Computed values

Crystal & Symmetry & Case & Theory & Atomic volume [Å³/atom] & measured \\
\hline
Hg₄CdS₃Se₂ & I4mm & - & SevenNet-0 (machine-learned potential) & 23.1 & - \\
AlBAsSb & Pmm2 & +4.5% uniaxial strain along [001] & DFT (PBEsol) & 20.6 & - \\
Ag₃SbO₄ & R3c & - & DFT (PBEsol) & 14.9 & - \\
lanthanum nickel phosphide (LaNi₂P₂) & I4/mmm & at 5 GPa & PET-OMat-S (machine-learned potential) & 14.9 & LaNi2P2 (I4/mmm) at ambient pressure: volume = 15.47 Å³/atom (diffraction) \\
AlB3N4 & P-43m & -0.5% uniaxial strain along [110] & DFT (r2SCAN) & 7.0 & - \\
NbTa2W3 & Cmm2 & - & PET-OMAD-S (machine-learned potential) & 16.6 & - \\
Sc₃PdNi₂ intermetallic & P4/mmm & - & DFT (PBEsol) & 16.0 & - \\
barium fluoride (BaF₂) & P6̄2m & - & DFT (r2SCAN) & 17.8 & BaF2 (Fm-3m): volume = 19.86 Å³/atom (diffraction) \\
Ca2Co2BSi & Immm & -1% biaxial strain in the (100) plane & DFT (r2SCAN) & 17.5 & - \\
calcium magnesium selenide (Ca₃MgSe₄) & Pm3̄m & - & WC & 24.2 & - \\
lanthanum platinum arsenide (LaPtAs) & I4₁md & +1.5% (110) biaxial strain & SevenNet-0 (machine-learned potential) & 23.2 & - \\
Ti4STe7 & P3m1 & - & rVV10 & 27.4 & - \\
CoAsO₄ & C2/m & - & HSE06+D3(BJ) & 10.1 & - \\
lanthanum rhodium zinc carbide (La₂RhZnC) & P4/mmm & - & r²SCAN+D3(BJ)+SOC & 21.9 & - \\
lanthanum aluminum silicide (LaAlSi) & I4₁md & - & HSE03 & 22.7 & - \\
Ti₆IrPd intermetallic & I4/mmm & - & HSE12s & 15.9 & - \\
MgPd2Cu & Fm-3m & - & DFT (PBEsol) & 14.0 & - \\
V3Zn4 & P6/mmm & - & DFT (PBEsol) & 13.9 & - \\
Zr₂Ir intermetallic & I4/mmm & - & PET-MAD-S 1.6 (machine-learned potential) & 19.5 & - \\
cesium rubidium lithium arsenide (CsRbLi₄As₂) & Pmm2 & - & hybrid DFT (HSE06) & 26.0 & - \\
tin selenide (SnSe₂) & I4̄2d & -1.5% uniaxial strain parallel to [110] & hybrid DFT (HSE06) & 33.2 & unstrained SnSe2 (P-3m1): volume = 25.74 Å³/atom (diffraction) \\
pyrite-type PbO₂ & - & - & PET-OMAD-S (machine-learned potential) & 13.0 & PbO2 (P42/mnm): volume = 13.87 Å³/atom (diffraction) \\
FeGe2 & I4/mcm & +1.6% biaxial strain in the (110) plane & DFT (PBEsol) & 14.0 & - \\
strontium indium oxide (Sr₃InO) & Pm3̄m & +2% (001) biaxial strain & DFT (r2SCAN) & 28.4 & - \\